{"formula": "W3HfS8", "sg": "P-6m2", "case": "-2% biaxial strain in the (0001) plane", "xc": "PBE+D3(BJ)", "lattice strain Δd/d_0 of the (0001) planes [%]": 0.572}
{"formula": "rhombohedral PbGe9", "sg": "#160", "xc": "DFT-PBEsol", "density of states within about 0.2 eV of the Fermi energy [states/eV per atom]": 0.090}
{"formula": "gamma-Si3N4", "sg": "#227", "case": "-1.5% biaxial strain parallel to (001)", "xc": "DFT (r2SCAN)", "volume [Å³ per atom]": 8.1, "experiment": "unstrained Si3N4 (P63/m): volume 10.39 Å³/atom (200 K, diffraction)"}
{"formula": "rhombohedral Zn2HfSnO6", "sg": "#146", "xc": "MACE-MPA-0 (machine-learned potential)", "C44 [GPa]": 78.18, "Voigt-Reuss-Hill Poisson ratio ν_VRH": 0.250, "longitudinal acoustic velocity (polycrystalline average) [km/s]": 5.689, "S-wave velocity of the polycrystalline material [km/s]": 3.286, "elastic Debye temperature θ_D [K]": 475.6}
{"formula": "ScAlN2", "sg": "R-3m", "case": "+1% biaxial strain in the (10-10) plane", "xc": "DFT-PBE", "hole effective mass (harmonic mean over directions) [m0]": 0.489}
{"formula": "rhombohedral CsNaO8I2", "sg": "#166", "xc": "DFT-PBEsol", "frequency of the lowest Γ-point optical mode (negative values denote imaginary frequencies) [1/cm]": 41.15, "mean electronic dielectric constant ε_∞": 2.791, "directionally averaged long-wavelength refractive index": 1.671, "birefringence n_∥ − n_⊥ relative to the optic axis": -0.024}
{"formula": "rhombohedral Ga8P3NAs4", "sg": "#160", "xc": "DFT (r2SCAN)", "remark": "without LO-TO splitting", "top zone-centre optical mode [1/cm]": 433}
{"formula": "tetragonal Sr2NbPbO6", "sg": "#123", "xc": "vdW-DF-C09", "density of states within about 0.2 eV of the Fermi energy [states/eV per atom]": 0.085}